Computed values

SrCu$_2$SiTe$_4$ (No. 121) | r2SCAN+rVV10 | ΔE$_f$ -0.48 eV per atom
ZnSb$_2$ (No. 33) | HSE | computed minimum direct band gap 1.37 eV
La5Rh3 (I-4) | r²SCAN | minimum directional plasma frequency 0.75 eV | free-carrier plasma frequency along the direction where it is highest 0.93 eV | plasma frequency ω$_p$ along a 0.93 eV | intraband plasma frequency for b-axis polarisation 0.93 eV | c-axis plasma frequency 0.75 eV | Fermi velocity 1.08 10⁵ m/s
Ni<sub>8</sub>FeMgHo<sub>6</sub>Sb<sub>8</sub> (F-43m), double counting: fixed, bands: r2scan, kelvin: 600 | r2SCAN+DMFT at 600 K with a fixed double counting, paramagnetic, with an assumed rate for phonons | DMFT resistivity at 600 K 415 μΩ·cm | DMFT Seebeck coefficient at 600 K 42 μV/K
MgHgTe$_2$ (No. 160) | AMSET without the carriers' screening of phonons (r2SCAN's bands fitted to HSE06's, with spin-orbit coupling) | POP share of the total electron scattering rate at 300 K (pure crystal) 98 % | AMSET peak σS² along the most favourable axis divided by σS² along the least favourable axis at equal n-type doping and 300 K 1.8 | (S²σ)_max along the best-performing axis (n-type, T = 300 K, AMSET) 3.1 μW/(cm K²) | electrical conductivity σ calculated with AMSET for 10¹⁹ cm⁻³ electron doping at 300 K 542 S/cm | AMSET-calculated mobility at 300 K for an electron concentration of 10¹⁹ cm⁻³ 339 cm2/V·s
In$_2$SiTe (No. 122) | r²SCAN | ΔE$_f$ -0.17 eV per atom
MgMnGe$_2$O$_6$ (No. 146) | r2SCAN+U | highest magnetic moment on any atom 4.14 μB | saturation magnetization 0.00 T | ferromagnetic stabilization energy relative to the lowest competing magnetic order -7.7 meV per magnetic atom
ZnAl2Te4 (Pc) | HSE | mean atomic volume 31.3 A^3/atom
Nb$_2$Ni (No. 69) | r²SCAN | ΔE$_f$ -0.10 eV per atom
K$_2$Ba$_2$Te$_3$ (No. 166) | r2SCAN+rVV10 | volumetric mass density 4.31 g/cm³ | cohesive energy per atom 3.62 eV per atom
YBi$_6$S$_4$ (No. 166) | r²SCAN | ΔE$_f$ -0.56 eV per atom
NdNiGe$_3$ (No. 65) | r²SCAN | G 72 GPa | Young's modulus E 175 GPa
Cu$_2$HfO$_4$ (No. 88) | r2SCAN+U | ΔE$_f$ -2.10 eV per atom
SnV$_2$O$_7$ (No. 205) | r²SCAN | electronic contribution to the dielectric constant from r2SCAN 3.47
BaCu$_2$O$_4$ (No. 65) | HSE | net spin moment 0.00 μB/atom
C14 SrMg$_2$ (No. 194), (10$\bar{1}$0) face | r²SCAN | electron work function 2.77 eV
AgGaGe$_2$P$_4$ (No. 121) | r²SCAN | K$_0$ 82 GPa
Ti$_3$Ir$_2$PtBe$_6$ (No. 71) | r²SCAN | net spin moment 0.00 μB/atom
Zn$_2$GaAl (No. 166) | r2SCAN+rVV10 | K$_0$ 85 GPa
Zr3TiO4S4 (R3) | r²SCAN | volumetric mass density 4.74 g/cm³ | formation energy ΔE$_{cp}$ relative to the most competing phases 46 meV/atom | cohesive energy per atom 6.41 eV per atom
MgAl2TiO6 (R3) | r2SCAN+U | K$_0$ 217 GPa
SrPbCu4O4 (P-1) | r2SCAN+U | mean atomic volume 15.1 A^3/atom
magnesium dioxide (MgO$_2$) (No. 205) | HSE | computed band gap E$_g$ 6.35 eV [observed: MgO2 (Pa-3): optical gap 4.41 eV (nanostructure, UV-Vis absorption)]
ScIrSeS2 (Pnma) | r²SCAN | volumetric mass density 7.12 g/cm³ | formation energy ΔE$_{cp}$ relative to the most competing phases 145 meV/atom | cohesive energy per atom 5.08 eV per atom
Ag$_2$MgGeO$_4$ (No. 82) | r²SCAN | computed minimum direct band gap 1.00 eV
KNaSn$_2$Cl$_6$ (No. 146) | r2SCAN+rVV10 | G 2 GPa | Young's modulus E 7 GPa
Na3HTe (P63/mmc) | perturbation theory (r2SCAN) | high-frequency dielectric constant ε$_∞$ used in the AMSET calculation 4.3
CaTm$_5$MgS$_8$ (No. 71) | r2SCAN, for the best-conducting or the mean polarisation | lowest plasmon energy ħω_p (highest-conductivity or averaged polarization) 1.95 eV
WMo (No. 227) | r²SCAN | K$_0$ 298 GPa
Fe$_2$CoAs$_2$P$_4$ (No. 2) | r²SCAN | K$_0$ 170 GPa
alpha-iron(II) orthosilicate | r2SCAN+U | mean atomic volume 11.1 A^3/atom [observed: volume 10.94 Å³/atom (153 K, diffraction)]
Li$_5$MgHf$_{18}$N$_{24}$ (No. 164), wavelength: 633, thickness: 10 | PBEsol, for the best-conducting or the mean polarisation | lowest plasmon energy ħω_p (highest-conductivity or averaged polarization) 1.82 eV